crystal & symmetry & case & functional & remark & calculated minimum direct band gap [eV] & measured \\
\hline
alpha-GaAgO$_{2}$ & - & ε = -3% along [0001], all other strain components zero & HSE06 & - & 3.890 & unstrained GaAgO2 (β, cristobalite structure, Pna21): band gap = 2.18 eV \\
chalcopyrite AlCuTe$_{2}$ & - & under an applied pressure of 0.5 GPa & PBEsol & - & 1.190 & AlCuTe2 (I-42d) at ambient pressure: band gap = 2.06 eV \\
Al$_{4}$S$_{4}$TeSe & Imm2 & - & HSE06 & - & 3.668 & - \\
LaH2I & P-3m1 & +5.4% shear strain between [11-20] and [0001] & vdW-DF3-opt2 & - & 2.585 & - \\
wurtzite AlP & P63mc & +1.6% biaxial strain in the (0001) plane & HSE06 & - & 2.929 & unstrained AlP (phase not stated): smallest direct gap = 3.62 eV (77 K) \\
In$_{2}$B$_{3}$As$_{4}$Sb & Cm & - & r²SCAN & doubtful: the gap is so narrow that the bands may be crossed or inverted & 0.466 & - \\
wurtzite MgSe & P6$_{3}$mc & +1.5% isotropic strain within the (11$\bar{2}$0) plane & AM05 & - & 2.547 & unstrained MgSe (zinc blende, F-43m): band gap = 4.05 eV (300 K) \\
Al$_{2}$SrTe$_{4}$ & P4/nbm & - & HSE06 & - & 2.203 & - \\
Rb$_{3}$SbSe$_{4}$ & I$\bar{4}$3m & - & evGW0@PBEsol & - & 3.578 & - \\
HfSc$_{2}$MgO$_{6}$ & R$\bar{3}$ & - & PBEsol & - & 4.759 & - \\
ScCsS$_{2}$ & R$\bar{3}$m & - & HSE06 & - & 3.474 & - \\
SnSiO$_{4}$ & Cmmm & -1.5% isotropic strain within the (001) plane & GW (G0W0@r2SCAN) & - & 4.982 & - \\
β-TeO$_{3}$ & - & -1.5% isotropic strain within the (11$\bar{2}$0) plane & HSE06 & - & 3.145 & - \\
stannite SnCdCu$_{2}$Se$_{4}$ & I$\bar{4}$2m & -3.6% biaxial strain parallel to (100), zero out-of-plane strain & TPSSh & - & 0.439 & unstrained SnCdCu2Se4 (I-42m): band gap = 0.96 eV \\
RhAl3S6 & R-3 & +1.6% uniaxial strain along [0001], other dimensions held & DD-RSH-CAM & - & 2.291 & - \\
ZrHf$_{3}$O$_{8}$ & P2/m & - & B3LYP & - & 5.761 & - \\
CdZn2Se3 & P31m & - & OFR2 & - & 1.092 & - \\
SiGe & P-6m2 & - & HSE06 & - & 1.164 & - \\
In$_{2}$Zn$_{2}$MgSe$_{6}$ & P1 & -2% isotropic strain within the (100) plane & optB86b-vdW & - & 0.926 & - \\
GaAlTe$_{3}$ & P2$_{1}$/m & - & rVV10 & - & 0.408 & - \\
ZrBi$_{2}$SrO$_{6}$ & R$\bar{3}$ & fixed CaBi$_{2}$ZrO$_{6}$ cell & DD-RSH-CAM & - & 4.389 & - \\
Cu$_{2}$BeSiS$_{4}$ & I$\bar{4}$2m & +3% isotropic strain within the (100) plane & LDA (VWN) & - & 1.410 & - \\
ZnMgO$_{2}$ & Pmmn & +1% isotropic strain within the (100) plane & MN12-SX & - & 4.747 & ZnMgO2 (alloy, P63mc): band gap = 4.5 eV (film) \\
Sn$_{3}$In$_{3}$Sr$_{2}$BaH$_{3}$ & R3 & - & HSE06 & - & 1.026 & - \\
4H-SnS$_{2}$ & P6$_{3}$mc & +4.5% biaxial strain parallel to (0001), zero out-of-plane strain & evGW0@r2SCAN & - & 2.181 & unstrained SnS2 (CdI2 type, P-3m1): smallest direct gap = 2.88 eV (single crystal, forbidden direct transitions, optical absorption) \\
Sc$_{2}$Ba$_{3}$O$_{6}$ & I4/mmm & - & HSE06 & - & 3.438 & - \\
Zn$_{3}$Mg$_{3}$S$_{2}$Te$_{3}$Se & Cm & +1% axial strain in the [010] direction & rev-vdW-DF2 & - & 1.450 & - \\
In$_{2}$BNP$_{2}$ & Cm & - & HSE06 & - & 0.649 & - \\
rutile GeO$_{2}$ & - & sheared by +3% between the [001] and [110] axes & PBEsol & - & 1.560 & unstrained GeO2 (rutile, P42/mnm): band gap = 4.6 eV \\
Ti$_{3}$S$_{4}$Se$_{2}$ & P3m1 & fixed Hf$_{3}$S$_{4}$Se$_{2}$ cell & rev-vdW-DF2 & doubtful: the gap is so narrow that the bands may be crossed or inverted & 0.136 & - \\
Ca$_{2}$SrBaO$_{2}$Te$_{2}$ & P3m1 & +1.2% isotropic strain within the (0001) plane & B3PW91 & - & 3.303 & - \\
CsRbSn2O3 & R-3m & at 6 GPa & GW (G0W0@HSE06) & - & 1.737 & - \\